At the RPBE level, Pb2ZnSTe2 in P3m1 (remark: without LO-TO splitting) shows a top zone-centre optical mode of 209 cm^-1. At the PET-OMat-S (machine-learned potential) level, trigonal C2 Si1 Ta1 in P3m1 shows a Hill-averaged shear modulus G_H of 74.07 GPa, a Young's modulus (Voigt–Reuss–Hill average) of 197.1 GPa, a single-crystal elastic constant C11 of 334.1 GPa, a single-crystal elastic constant C12 of 107.8 GPa, a single-crystal elastic constant C13 of 111.6 GPa and a single-crystal elastic constant C33 of 422.3 GPa. At the PET-OMat-S (machine-learned potential) level, rhombohedral ordered Na0.5Li0.5Cl0.5I0.5 in R3m (2 GPa) shows a cell volume per atom of 23.5 Å3/atom. According to PBE, tetragonal rubidium niobate in P4mm has a frequency of the lowest Γ-point optical mode (negative values denote imaginary frequencies) of 97.52 cm^-1. At the PBEsol level, trigonal Rb2PtC2 (rubidium platinum carbide) in P-3m1 (fixed Cs2PtC2 cell) shows a calculated E_gap of 0.92 eV. At the EAM (force field) level, β-Ti3Au (+1.6% equibiaxial strain in (001)) shows a strain energy of 6.001 meV/atom and a mean biaxial stress (tension positive) of 3.163 GPa. At the SevenNet-0 (machine-learned potential) level, monoclinic PtPdNi2Si4 (platinum palladium nickel silicide) in Pm (remark: doubtful: it relaxed to a cell whose proportions differ from the given one's by over 8%) shows a formation enthalpy of -0.54 eV per atom. According to PBE, TiSiO4 in Cmmm (+0.5% biaxial strain in the (010) plane) has a longest Ti–X distance (X = first-shell neighbor) of 2.019 Å and a perpendicular strain ε_⊥ along the (010) normal of -0.090 %. According to PBE, α-GeTe in R3m has a frequency of the lowest Γ-point optical mode (negative values denote imaginary frequencies) of 88.60 cm^-1. At the PBE level, orthorhombic HfTi2Ni3Sn3 intermetallic in Imm2 shows a calculated smallest direct gap of 0.592 eV. At the HSE06@PBE level, monoclinic B3 N2 P1 in Cm shows a calculated E_gap of 2.01 eV. At the PBEsol level, tetragonal ordered Zr0.5Ti0.5Se2 in P-4m2 (4.5 GPa) shows a lattice parameter a of 4.432 Å, a cell length c of 6.390 Å, a crystallographic density D_x of 6.018 g/cc, an average nearest-neighbor distance of 2.585 Å, a shortest Se nearest-neighbour distance of 2.552 Å and a longest Se–X distance (X = first-shell neighbor) of 3.324 Å. According to vdW-DF-cx, rhombohedral C1 Si1 Sn3 in R3m has a calculated E_gap of 0.00 eV. According to PBE, monoclinic Ba1 O8 P2 Sn1 in C2/m (ε_[010] = -1.5%, uniaxial) has a longest Sn–X distance (X = first-shell neighbor) of 2.075 Å and a ⟨ε_⊥⟩ of 0.606 %. According to WC, monoclinic CaMgH4 (calcium magnesium hydride) in P21/m (-2.25% equibiaxial strain in (010)) has a calculated E_gap of 2.07 eV. At the PBE level, orthorhombic Ag1 As2 Cu1 S2 in Pmn21 (+0.5% equibiaxial strain in (001)) shows a longest S–X distance (X = first-shell neighbor) of 2.543 Å and a perpendicular strain ε_⊥ along the (001) normal of -0.595 %. At the PBEsol level, a sheet of Bi2Te3 (+1% biaxial strain in its plane) shows a VBM depth below vacuum of 5.44 eV. At the PBEsol level, cubic As1 Ba3 Sb1 in Pm-3m shows a crystallographic density D_x of 4.408 g/cc, an average nearest-neighbor distance of 3.314 Å, a lattice parameter a of 6.120 Å and an avg. NN distance at the Ba site (2 neighbors) of 3.060 Å. At the optB88-vdW level, hexagonal NbAl5 intermetallic in P6322 (ε_[0001] = +1.6%, uniaxial) shows a strain energy of 1.061 meV/atom and a uniaxial stress (tension positive) of 1.586 GPa. In experiments on unstrained Co2Al5 (P63/mmc), a = 7.656, c = 7.593 Å. In experiments on unstrained Co2Al5 (P63/mmc), the density is 4.329 g/cm³ (X-ray). At the PBEsol level, hexagonal Co2Al5 intermetallic in P63/mmc (+0.8% equibiaxial strain in (0001)) shows a lattice parameter a of 7.670 Å, a cell length c of 7.493 Å, a crystallographic density D_x of 4.398 g/cc, an average nearest-neighbor distance of 2.378 Å, a shortest Al nearest-neighbour distance of 2.333 Å and a longest Al–X distance (X = first-shell neighbor) of 3.093 Å. According to PBE, orthorhombic Al1 C2 N1 in Pmm2 has a density of electronic states g(E) within roughly 0.2 eV on either side of the Fermi level of 0.088 states/eV per atom. According to PBEsol, Ba2LaNbO6 in C2/m (-1.6% biaxial strain in the (010) plane) (remark: doubtful) has a hole eff. mass (directional harmonic avg.) of 1.401 m₀. At the PBE level, Fe2Co2PtNi in Amm2 (-2% biaxial strain in the (001) plane) shows a magnetic moment of 1.67 μ_B/atom. According to LAK, monoclinic TiNbMo4 intermetallic in P2/m (6 GPa) has a density of electronic states g(E) within roughly 0.2 eV on either side of the Fermi level of 0.737 states/eV per atom.